Simulation summary

## PbB2SeS3 (space group C2, monoclinic)
r²SCAN results
formation energy: -0.50 eV/atom

## Ga3BP4 (space group R3m, rhombohedral)
BEEF-vdW results
c13: 39.37 GPa
c33: 206.7 GPa
c44: 54.66 GPa
isotropic Poisson ratio (VRH): 0.227
calculated Vickers hardness (empirical relation): 8.743 GPa
longitudinal sound speed in the polycrystalline material: 6.550 km s⁻¹

## PtMo2Ti3 (space group P4/mmm, tetragonal), at a pressure of 4 GPa
EAM (force field) results
remark: without LO-TO splitting
highest Γ-point phonon frequency: 258 cm-1

## BiMgO3 (space group R-3, rhombohedral), +1% equibiaxial strain in (10-10)
MACE-MPA-0 (machine-learned potential) results
volume per atom: 14.1 Å³/atom

## Rh2HfSc (space group Fm-3m, cubic)
BLYP results
calculated band gap: 0.00 eV

## HfO2 (space group Pca21, orthorhombic), (100) in-plane biaxial strain of +2%, no out-of-plane cell relaxation
HSE06 results
calculated band gap: 5.96 eV
experiment: unstrained HfO2 (P21/c): band gap = 5.9 eV

## Zn3CdSeTe3 (space group Amm2, orthorhombic)
r2SCAN+SOC results
direction-averaged hole mass mh (harmonic mean): 0.210 m_0

## zircon-type HfSiO4, under uniaxial strain of +0.5% in the [001] direction
B3PW91 results
volume per atom: 10.7 Å³/atom
experiment: unstrained HfSiO4 (I41/amd): volume = 10.73 Å³/atom (diffraction)

## Ti4Y4SiGe3 (space group I4mm, tetragonal)
MACE-MPA-0 (machine-learned potential) results
polycrystalline transverse sound velocity: 3.200 km s⁻¹
elastic-constant Debye temperature TD: 384.2 K

## Co2BaSb2 (space group I4/mmm, tetragonal), in the unit cell of BaRh2Sb2
HISS results
remark: doubtful: the cell isn't fully relaxed
density of electronic states g(E) within roughly 0.2 eV on either side of the Fermi level: 0.455 states/eV per atom
spin polarisation in the vicinity of the Fermi level: -33.27 %
maximum site-projected spin moment: 2.357 μ_B

## Ti2HfC (space group Cmmm, orthorhombic)
PET-OMAD-S (machine-learned potential) results
Hill-averaged shear modulus GH: 82.02 GPa
VRH Young's modulus: 199.8 GPa
isotropic Poisson ratio (VRH): 0.218
longitudinal sound speed in the polycrystalline material: 5.401 km s⁻¹
polycrystalline transverse sound velocity: 3.242 km s⁻¹
elastic-constant Debye temperature TD: 430.8 K

## AuKH2 (space group R-3m, rhombohedral)
TASK results
electron effective mass: 0.65 m_0